Task: estimate the r2SCAN meta-GGA result for Cu1 Mn1 O2 (P-1, triclinic) (-1% uniaxial strain along [100]).
Answer: volume per atom 11.4 A^3/atom
When unstrained Cu1 Mn1 O2 (C2/m) is measured, the volume is 11.38 Å³/atom (diffraction).

Task: estimate the r2SCAN meta-GGA result for Nb3CrC3 (R3m).
Answer: volume per atom 11.6 A^3/atom

Task: estimate the GGA-PBEsol result for L12 Pt3In (Pm-3m) (+1.6% uniaxial strain along [110]).
Answer: volume per atom 16.0 A^3/atom
In the lab, unstrained Pt3In (Pm-3m) shows a volume of 15.86 Å³/atom (diffraction).

Task: estimate the PET-OMAD-S (machine-learned potential) result for As3 Ga7 N2 Sb2 (R3m, rhombohedral) (at 0.5 GPa).
Answer: volume per atom 20.6 A^3/atom

Q: What does HSE06+D3 give for Cl1 H1 S1 Ti1 (R3m, rhombohedral) (+0.8% biaxial strain in the (0001) plane)?
A: The volume per atom is 14.8 A^3/atom.

Q: What does MS2 give for full-Heusler ScPd2Pb?
A: The volume per atom is 18.0 A^3/atom.

Task: estimate the GGA-PBEsol result for Ca2Ir4ZnSn3 (P-4m2).
Answer: volume per atom 20.2 A^3/atom

Q: What does Stillinger-Weber (force field) give for Cd1 Hg3 S7 Zn3 (R3m, rhombohedral)?
A: The volume per atom is 22.7 A^3/atom.

Task: estimate the HSE06 hybrid DFT result for Cd1 Se3 Te2 Zn4 (Cm, monoclinic) (-0.8% biaxial strain in the (001) plane).
Answer: volume per atom 26.2 A^3/atom

Q: What does MACE-MPA-0 (machine-learned potential) give for Nb2 Si2 Ta1 (P4/mbm, tetragonal) (-0.8% biaxial strain in the (110) plane)?
A: The volume per atom is 15.5 A^3/atom.

Task: estimate the DFT-LDA result for MgCd2ZnSe4 (P-42m).
Answer: volume per atom 25.1 A^3/atom

Task: estimate the r2SCAN meta-GGA result for Cu1 Ni1 Rh4 Ru6 (P3m1, trigonal).
Answer: volume per atom 13.3 A^3/atom

Task: estimate the GGA-PBEsol result for Cu4 Gd1 Sc1 (Pmna, orthorhombic).
Answer: volume per atom 16.2 A^3/atom

Q: What does SevenNet-0 (machine-learned potential) give for Ge1 V8 (I4/mmm, tetragonal)?
A: The volume per atom is 13.7 A^3/atom.

Task: estimate the r2SCAN meta-GGA result for La8 P2 S1 Se1 Te4 (C2/m, monoclinic).
Answer: volume per atom 30.7 A^3/atom

Q: What does HSE06 hybrid DFT give for Cs2 Cu2 Sn1 Te4 (C222, orthorhombic)?
A: The volume per atom is 34.9 A^3/atom.

Q: What does HSE06+D3 give for C16H8N2 (P-1) (at 1.5 GPa)?
A: The volume per atom is 9.5 A^3/atom.
In experiments on C16H8N2 (P-1) at ambient pressure, the volume is 10.38 Å³/atom (103 K, diffraction).

Task: estimate the r2SCAN+rVV10 result for Hf1 S4 Sn1 (P-3m1, trigonal).
Answer: volume per atom 22.6 A^3/atom

Q: What does rev-vdW-DF2 give for Hf1 Nb1 Se2 Te2 (C2/m, monoclinic)?
A: The volume per atom is 25.6 A^3/atom.

Task: estimate the r2SCAN+D3(BJ) result for C14H10In2Cl4O4 (P-1, triclinic).
Answer: volume per atom 12.9 A^3/atom

Task: estimate the GGA-PBEsol result for wolframite-type MgWO4 (P2/c) (-0.75% uniaxial strain along [100]).
Answer: volume per atom 10.9 A^3/atom
Experiment gives unstrained MgWO4 (P2/c) a volume of 11.00 Å³/atom (diffraction).

Task: estimate the r2SCAN meta-GGA result for Ag1 Al4 Cu2 Ir1 (P3m1, trigonal).
Answer: volume per atom 14.9 A^3/atom

Task: estimate the r2SCAN meta-GGA result for Be1 Cd1 S1 Se1 (R3m, rhombohedral).
Answer: volume per atom 21.2 A^3/atom

Task: estimate the GGA-PBEsol result for Cd1 Cu2 Ge1 Te4 (I-42m, tetragonal) (+2.4% biaxial strain in the (001) plane).
Answer: volume per atom 28.3 A^3/atom

Task: estimate the SCAN result for Mg1 Pb1 Se2 (P4/mmm, tetragonal).
Answer: volume per atom 25.4 A^3/atom

Task: estimate the GGA-PBEsol result for Sr4NbSb3O14 (Cm).
Answer: volume per atom 14.0 A^3/atom

Task: estimate the rVV10 result for C2H6Te6 (P21/c).
Answer: volume per atom 21.7 A^3/atom

Q: What does GGA-PBEsol give for Ir3 Mn1 Pd1 (Imm2, orthorhombic) (remark: not the ground state)?
A: The volume per atom is 13.6 A^3/atom.

Task: estimate the HSE06+D3 result for C4H10Cl2N10Zn (C2/c, monoclinic) (+2.4% biaxial strain in the (001) plane).
Answer: volume per atom 11.4 A^3/atom
Experiment gives unstrained C4H10Cl2N10Zn (C2/c) a volume of 11.06 Å³/atom (120 K, diffraction).

Task: estimate the BEEF-vdW result for Ge4 S1 Sn1 Te4 (R-3m, rhombohedral) (at 2 GPa).
Answer: volume per atom 26.5 A^3/atom

Task: estimate the SevenNet-l3i5 (machine-learned potential) result for Cd2 Pd2 Pt1 S8 (C2/m, monoclinic).
Answer: volume per atom 20.7 A^3/atom

Q: What does r2SCAN+D3(BJ) give for Al4 B3 N8 Sc1 (P3m1, trigonal)?
A: The volume per atom is 8.0 A^3/atom.